Computed values

Crystal, Symmetry, Case, Functional, Remark, Result, measured
gamma-CuBr, -, -, "r²SCAN, with polar phonons by Feynman's polaron", -, mass of the electrons' large polaron 0.215 mₑ; mass of the holes' large polaron 1.826 mₑ, -
NiF2, No. 166, -, r²SCAN+U, -, volume 12 Å³ per atom, NiF2 (P42/mnm): volume 11.11 Å³/atom (diffraction)
anti-Ruddlesden-Popper Sr4Sb2O, -, -, r²SCAN+rVV10, without LO-TO splitting, top optical phonon 308 cm⁻¹, -
LiLu2Al, No. 225, -, r2SCAN meta-GGA, -, resistivity at 300 K of a square wire 8 nm wide in r2SCAN 82.4 μΩ cm, -
BaMg2Si2, No. 139, -, "r²SCAN, from the optical spectrum", -, plasma energy of the free electrons 1.98 eV, -
LuBeF5, C2/c, -, r2SCAN meta-GGA, -, calculated band gap 7.3 eV, -
K4LiNb3O10, No. 8, -, r2SCAN meta-GGA, -, energy above competing phases 99 meV/atom, -
Na2Zr2P2O, No. 139, -, r²SCAN+rVV10, -, energy of formation -1.5 eV per atom, -
Yb2InN, Cmcm, -, r2SCAN meta-GGA, -, energy of formation -1.1 eV per atom, -
KH4ClF4, C2, gap: G0W0, the Bethe-Salpeter equation (on r²SCAN's bands), -, binding energy of the lowest singlet exciton by the Bethe-Salpeter equation 1.736 eV; height of the first bright exciton above the lowest singlet 0.000 meV; separation of the lowest singlet from the first that isn't dark 0.000 meV; total oscillator strength of the first bright exciton 1.25 per nm³; best-polarised oscillator strength of the first bright exciton 3.7 per nm³; height of the lowest singlet exciton above the lowest triplet 338.9 meV, -
SrYSn6, No. 123, -, DFT (PBE), -, energy of formation -0.4 eV per atom, -
RbF3, No. 58, -, r²SCAN+rVV10, -, volume 19 Å³ per atom, -